According to r2SCAN, intermetallic Ag7AuSn (space group Imm2, no. 44) has a bulk modulus of 101 GPa.
At the r2SCAN level, the (1 0 0) surface plane of D022 MoNi3 (slab thickness = 5.3 Å) shows a mean distance to the nearest neighbour of 2.451 Å, a distance between the film's outermost nuclei of 3.550 Å and a shortest distance between two atoms of 2.433 Å.
According to r2SCAN, the (11-20) surface plane of intermetallic TiCo2Al2 (space group R3m, no. 160) (slab thickness = 4.1 Å) (remark: doubtful) has a work function of 3.97 eV.
At the r2SCAN+SOC level, a Ge-for-Sb substitution (3-fold site) in BaSb3 (barium antimonide) (space group C2/m, no. 12) (substituted fraction x = 1/24) (remark: doubtful: it includes the strain energy of another functional's geometry) shows a substitution energy of 0.30 eV.
At the r2SCAN level, a S-for-P substitution (next to 1 Al and 3 Ga) in Ga2Al3N3P2 (space group R3m, no. 160) (substituted fraction x = 1/8) shows a density of states within about 0.4 eV of the Fermi level of 0.077 states/eV per atom.
At the HSE06 level, the (1 0 0) surface plane of Fe8Co2Si (iron cobalt silicide) (space group C2/m, no. 12) (slab thickness = 20.6 Å) shows a net magnetic moment of 2.39 μB per atom.
At the LDA level, the (10-10) surface plane of Ti6ZnAs2 (titanium zinc arsenide) (space group P-62m, no. 189) (slab thickness = 17.8 Å) shows a work function of 4.02 eV.
At the PBEsol level, La substituting for Eu (site 1 of 2) in Eu2GeSe4 (space group P21) (1 in 8) shows a density of states within about 0.4 eV of the Fermi level of 2.045 states/eV per atom, a spin polarisation near the Fermi level of 96.16 %, a net spin moment of the cell of 48 μB and a largest spin moment on one atom of 6.757 μB.
At the LDA level, the (1 1 0) surface plane of Al2SbBi (space group I-42d, no. 122) (slab thickness = 17.7 Å) shows an electron affinity of 4.23 eV.
According to HSE06, a neutral vacant S site (next to 1 Cd and 5 Pb) in Pb6CdSnS8 (lead cadmium tin sulfide) (space group P2/m, no. 10) (32-atom supercell, referenced to the pure elements) (remark: doubtful: it includes the strain energy of another functional's geometry) has a formation energy of 2.28 eV.
At the r2SCAN-L level, Rb2TcCl2I4 (space group C2/m, no. 12) (remark: doubtful: it includes the strain energy of another functional's geometry) shows a formation energy of -1.10 eV per atom.
At the vdW-DF-cx level, Zn substituting for Li (site 2 of 2) in Li2LaYTe4 (space group P2/m) (1 in 8) (remark: doubtful: it includes the strain energy of another functional's geometry) shows a substitution energy of 2.34 eV.
At the HSE06 level, the (1 1 0) surface plane of intermetallic MgIrRhAl (space group F-43m, no. 216) (slab thickness = 10.7 Å) shows a work function of 4.46 eV.
At the PET-OMAD-S (machine-learned potential) level, MgCu2SiS4 (space group I-42m, no. 121) shows a volume of 18.2 Å³ per atom. Experiment gives MgCu2SiS4 (Pmn21) a volume of 18.83 Å³/atom (293 K, diffraction).
According to vdW-DF3-opt2, the (1 0 0) surface plane of intermetallic LaSc2Rh9 (space group C2/m, no. 12) (slab thickness = 4.2 Å) has a work function of 4.70 eV.
At the r2SCAN level, K3H2GeNO3 (space group P-1, no. 2) shows a theoretical widest gap near the Fermi level of 3.973 eV and a theoretical gap between filled and empty levels of 3.973 eV.
According to PBEsol, a neutral vacant Pt site in intermetallic CaPtZnAl2 (space group I4mm, no. 107) (cell size N_atoms = 25) has a density of states within about 0.4 eV of the Fermi level of 0.487 states/eV per atom.
According to r2SCAN, the (100) surface of In3PAs2 (space group Imm2) (8.5 Å film) has an electron affinity of 3.94 eV.
According to LDA, Cs3Tl2GaO6 (cesium thallium gallium oxide) (space group C2/m, no. 12) has a mean electron effective mass of 0.27 electron masses.
At the HISS level, the (1 1 0) surface plane of Rb2Ni3S4 (rubidium nickel sulfide) (space group Fmmm, no. 69) (slab thickness = 5.0 Å) shows an electron affinity of 2.33 eV.
At the PBEsol+DMFT level, a sheet of vanadium diselenide (VSe2) shows a largest lasting moment of a d shell in the paramagnet of 0.583 μB and a largest instantaneous moment of a d shell of 1.856 μB.
According to r2SCAN+D3(BJ), the (1 1 0) surface plane of intermetallic V5Al4 (space group I4/mmm, no. 139) (slab thickness = 6.1 Å) (remark: doubtful: it includes the strain energy of another functional's geometry) has a surface energy of 2.22 J/m².
At the vdW-DF level, the (101) surface of CaCl2 (space group P42/mnm) (6.9 Å film) shows a surface energy of 0.39 J/m².
According to HSE06, a Cu-for-Au substitution in intermetallic Hf5Co2Au (space group I4/mcm, no. 140) (substituted fraction x = 1/4) has a substitution energy of 1.16 eV.